Simulation summary

Formula; Space group; Case; Theory; Volume [Å³ per atom]; experimental value
HfN; P63/mmc; started as NiAs type; PET-OMAD-S (machine-learned potential); 12; HfN (Fm-3m): volume = 11.53 Å³/atom (diffraction)
GaB₂N₃; Imm2; +0.8% isotropic strain within the (001) plane; PET-OMAD-S (machine-learned potential); 7; -